DFT results

- monoclinic Tb₂(CN₂)₃ (C2/m): a search for hops corrected in HSE06 (with a learned potential, which alone relaxed some or all structures) HSE06 migration barrier of interstitial Cu along the lowest-energy path 0.731 eV
- CaHg3 (P63/mmc): r2SCAN+rVV10 theoretical E_g 0.00 eV; vs measured: band gap = 0 eV (hP8 (Ni3Sn type), a metal, no gap)
- orthorhombic C₈O₄Se₂ (Pnnm), (112) facet: r2SCAN+rVV10 surface energy 0.18 J m-2
- orthorhombic MnCo₆Al₅ intermetallic (Cmmm): r2SCAN formation energy -0.46 eV per atom
- tetragonal ordered Cd₀.₅Zn₀.₅S (P-4m2), tin atom occupying a sulfur lattice site: the study of a defect (r2SCAN, against HSE06's band edges) defect formation energy at mid-gap under the most favorable growth conditions 2.60 eV
- tetragonal YCuSb₂ (yttrium copper antimonide) (P4/nmm), (113) facet: r2SCAN surface energy 0.80 J m-2
- Mn5Ga2Si (I4/mmm): r2SCAN formation energy -0.21 eV per atom
- tetragonal Ra₃GeO₅ (I4/mcm): HSE06 theoretical smallest direct gap 3.79 eV, theoretical band gap with SOC 3.69 eV
- orthorhombic TaPt₃ intermetallic (Pmmn), (021) facet: r2SCAN+rVV10 surface energy 2.61 J m-2
- Fe2Co2NiAl (P-3m1): r2SCAN maximum local magnetic moment 3.08 Bohr magnetons, μ_0M 1.67 T, absolute spin polarisation at the Fermi level 65 %, lowest energy among non-FM spin configurations, referenced to FM 107 meV per magnetic atom
- rhombohedral La₆UO₁₂ (lanthanum uranium oxide) (R-3): r2SCAN D_calc 6.62 g/cm^3, E_hull (compound itself excluded from the hull) -54 meV atom⁻¹, cohesion energy 7.06 eV per atom
- skippenite (Bi₂TeSe₂): vdW-DF-cx V/N 30.1 Å^3/atom; vs measured: volume = 29.43 Å³/atom (diffraction)